First-principles data

orthorhombic SiS<sub>2</sub> (Ibam)
functional: r²SCANh
calculated band gap E<sub>g</sub>: 4.0 eV

LiAlSi2O6 (C2/c)
functional: r²SCAN0
unit cell dimension a: 9.439 Å
lattice parameter b: 8.336 Å
length of lattice vector c: 5.192 Å
interaxial angle β: 110.42 degrees
expt.: a = 9.466, b = 8.394, c = 5.22 Å (295 K, synchrotron powder XRD, on the paper's own axes)

TbFeO3 (Pnma)
functional: r²SCAN0
remark: 4f levels left out
calculated smallest valence-to-conduction band separation at the same k-point: 5.12 eV

cubic NaClO<sub>3</sub>
functional: revPBE
remark: of the electrons alone, at long wavelengths
refractive index: 1.48
double refraction: 0.000
expt.: refractive index = 1.513 (at 656.3 nm, 298 K)

CsInTe2 (C2/c), on the r2SCAN+rVV10 structure
functional: an optimally tuned hybrid with spin-orbit coupling
calculated band gap E<sub>g</sub>: 2.7 eV
expt.: CsInTe2 (I4/mcm): band gap = 2.16 eV

Tl<sub>2</sub>Cu<sub>2</sub>SnS<sub>4</sub> (Ibam)
functional: BEEF-vdW
unit cell dimension a: 5.463 Å
lattice parameter b: 11.640 Å
length of lattice vector c: 13.852 Å
expt.: a = 5.379, b = 11.268, c = 13.413 Å (175 K, diffraction, on the paper's own axes)

cerussite (PbCO<sub>3</sub>) (Pnma)
functional: r²SCAN+rVV10, corrected for spin-orbit coupling
formation energy per atom: -1.5 eV atom⁻¹
expt.: formation enthalpy = -699.2 kJ/mol, or -1.449 eV/atom (cerussite, 298.15 K)

CsSnI<sub>3</sub> (Pnma)
functional: RPBE
volume: 52 Å³ per atom
expt.: volume = 43.59 Å³/atom (300 K, diffraction)

Bi6Cu3S10I (Pnma)
functional: r²SCAN+D3
formation energy per atom: -0.4 eV atom⁻¹

NbIr (P4/mmm)
functional: PBE0
G<sub>iso</sub>: 111 GPa
isotropic modulus of elasticity E: 295 GPa
isotropic Poisson's ratio: 0.331
C<sub>11</sub>: 481 GPa
C<sub>12</sub>: 178 GPa
C<sub>13</sub>: 197 GPa
expt.: Young's modulus = 268 GPa (L1_0)

DyVO<sub>4</sub> (I4<sub>1</sub>/amd)
functional: BLYP
unit cell dimension a: 7.256 Å
length of lattice vector c: 6.374 Å
expt.: a = 7.143, c = 6.313 Å (diffraction)

AuCl3 (P21/c)
functional: PBE0
calculated band gap E<sub>g</sub>: 3.5 eV

stibnite Sb<sub>2</sub>S<sub>3</sub>
functional: revPBE+D3
remark: without LO-TO splitting
highest optical phonon frequency at Γ: 327 cm-1

Bi4Si3O12 (I-43d)
functional: MS2
G<sub>iso</sub>: 54.1 GPa
isotropic modulus of elasticity E: 127 GPa
isotropic Poisson's ratio: 0.172
C<sub>11</sub>: 141 GPa
C<sub>12</sub>: 26.1 GPa
C<sub>13</sub>: 26.1 GPa

double perovskite Sr<sub>2</sub>InNbO<sub>6</sub> (P2<sub>1</sub>/c)
functional: HSE06+D3
static dielectric constant: 23
expt.: Sr2InNbO6 (phase not stated): static permittivity = 26 (ceramic, microwave frequency)

SrSeO4 (P21/c)
functional: B3LYP
volume: 15 Å³ per atom
expt.: volume = 14.52 Å³/atom (diffraction)

Cs<sub>2</sub>Ag<sub>2</sub>TiS<sub>4</sub> (P4<sub>2</sub>/mcm), on the r2SCAN+rVV10 structure
functional: CAM-B3LYP
calculated smallest valence-to-conduction band separation at the same k-point: 5.69 eV

Ga4SnS7 (Pc), on the r2SCAN structure
functional: QSGW
calculated smallest valence-to-conduction band separation at the same k-point: 4.43 eV
expt.: band gap = 3.1 eV

BaEu<sub>2</sub>ZnO<sub>5</sub> (Pnma)
functional: r²SCAN+rVV10
cohesion energy: 5.38 eV atom⁻¹

PbVO<sub>3</sub>Cl (Pnma), on the r2SCAN+rVV10 structure
functional: HSE06
calculated smallest valence-to-conduction band separation at the same k-point: 3.30 eV
expt.: band gap = 2.25 eV (powder, diffuse reflectance)

SrB<sub>4</sub>O<sub>7</sub> (Pmn2<sub>1</sub>)
functional: HSE06
calculated smallest valence-to-conduction band separation at the same k-point: 9.57 eV

face-centered cubic Au
functional: r²SCAN+D3
unit cell dimension a: 4.099 Å
expt.: a = 4.08 Å (fcc)

YAg<sub>2</sub> (I4/mmm)
functional: rVV10
formation energy per atom: -0.3 eV atom⁻¹
expt.: formation enthalpy = -79.8 kJ/mol (high-temperature direct synthesis calorimetry)

beta-MnS
functional: OFR2
calculated band gap E<sub>g</sub>: 1.3 eV